Simulation summary

When RuS2 (Pa-3) is measured, the volume is 14.72 Å³/atom (diffraction).
Task: estimate the r2SCAN+D3(BJ) result for pyrite-type RuS2 (initially in the pyrite phase).
Answer: mean atomic volume 14.7 Å^3/atom

Task: estimate the PBEsol result for GeV7C7Sn (P3m1).
Answer: mean atomic volume 12.3 Å^3/atom